DFT results

PBEsol run on Sc₃Cd₂In intermetallic (#123) finished: density of states within about 0.2 eV of the Fermi energy = 0.998 states/eV per atom
PBEsol run on samarium nickel ruthenium germanide (SmNiRuGe₂) (#119) (remark: without LO-TO splitting) finished: top zone-centre optical mode = 291 1/cm
LDA run on GeSi₁₃ (#8), at 0.5 GPa (remark: doubtful) finished: average electron effective mass = 0.25 m0
LDA run on rhodium zinc antimonide (Rh₃Zn₂Sb) (#164), -2.4% uniaxial strain along [11-20] (remark: doubtful: the k-mesh, or the interpolation on it, may be too coarse) finished: total energy per atom referenced to zero strain = -1.689 meV per atom, applied uniaxial stress (σ > 0 for tension) = 0.059 GPa
PBEsol run on YCu₂Al₃ intermetallic (#191) finished: B0 = 108 GPa
optPBE-vdW run on barium zirconium oxide (BaZrO₃) (#140), +6.75% shear strain between [100] and [001] finished: calculated Eg (direct) = 3.029 eV; vs measured: unstrained BaZrO3 (cubic perovskite, Pm-3m): smallest direct gap 5.3 eV (Gamma-Gamma)
SCAN0 run on lead hafnium selenide (PbHfSe₃) (#38) finished: calculated band gap = 1.6 eV
SG4 run on C₇H₃ClN₂O₂ (#2), -1.6% uniaxial strain along [010] finished: calculated band gap = 2.7 eV
CHGNet 0.3.0 (machine-learned potential) run on nickel niobium oxide (NiNb₂O₆) (#136) finished: atomic volume = 12 Å3/atom; vs measured: NiNb2O6 (Pbcn): volume 11.09 Å³/atom (diffraction)
TPSSh run on lead manganese zinc fluoride (PbMnZnF₆) (#149) finished: maximum spin magnetic moment on a single atom = 4.626 μB
r2SCAN+D3(BJ) run on C₁₄H₄Te₁₂ (#4) finished: reciprocal of the direction-averaged inverse hole effective mass = 0.831 m0
rSCAN run on LiAgAl₂Sn₂Se₈ (#44) (remark: doubtful: it includes the strain energy of another functional's geometry) finished: enthalpy of formation = -0.7 eV per atom
HSE06 run on WNiCoCu (F-43m) finished: spin polarisation in the vicinity of the Fermi level = 67.38 %
PBEsol run on Ti₃MnPd₄ intermetallic (#123), -2.4% biaxial strain in the (001) plane finished: atomic volume = 14 Å3/atom
r2SCAN run on ordered Cs₀.₅Li₁.₅S (#115) finished: atomic volume = 24 Å3/atom
B3LYP run on Cd₂SiO₄ (#139) finished: calculated band gap = 2.5 eV
r2SCAN run on Ti₈Ir intermetallic (#139), at 12 GPa finished: atomic volume = 15 Å3/atom
r2SCAN run on Y₈CoAg₂ intermetallic (#12), +0.75% uniaxial strain along [001] finished: atomic volume = 27 Å3/atom
PBEsol run on strontium iridium silicide (SrIr₂Si₂) (#139), -3% uniaxial strain along [100] finished: atomic volume = 17 Å3/atom
PBEsol run on B3 BeSe finished: calculated band gap = 2.5 eV; vs measured: band gap 4.3 eV (adamantine, 300 K)
MACE-MPA-0 (machine-learned potential) run on Ti3Ir2Cu (P-3m1) finished: softest optical mode frequency at q = 0 (negative if unstable) = -78.63 1/cm
PBEsol+SOC run on Ta₂Pt₉Ni intermetallic (#123) finished: density of states within about 0.4 eV of the Fermi energy = 0.748 states/eV per atom, maximum spin magnetic moment on a single atom = 0.426 μB, max. abs. orbital moment on a single atom = 0.030 μB
HSE06 run on EuAgTeF (#129), +1.5% uniaxial strain along [110] finished: calculated band gap = 1.9 eV
PET-OMat-S+D3(BJ) (machine-learned potential) run on Sr3Mg2Li2As4 (P-3m1) (remark: without LO-TO splitting) finished: top zone-centre optical mode = 408 1/cm